r²SCAN0 gives rhombohedral ordered Mg0.5Zn0.5O (No. 160) a theoretical lowest direct band-gap energy E_dir of 4.453 eV. Experimentally, Mg0.5Zn0.5O (alloy, P63mc) has a band gap of 4.5 eV (film).